Simulation summary

Task: estimate the PET-OMat-S (machine-learned potential) result for cubic Sr2Si (Fm-3m).
Answer: cell volume per atom 37.0 A^3/atom
In the lab, Sr2Si (Pnma) shows a volume of 33.35 Å³/atom (diffraction).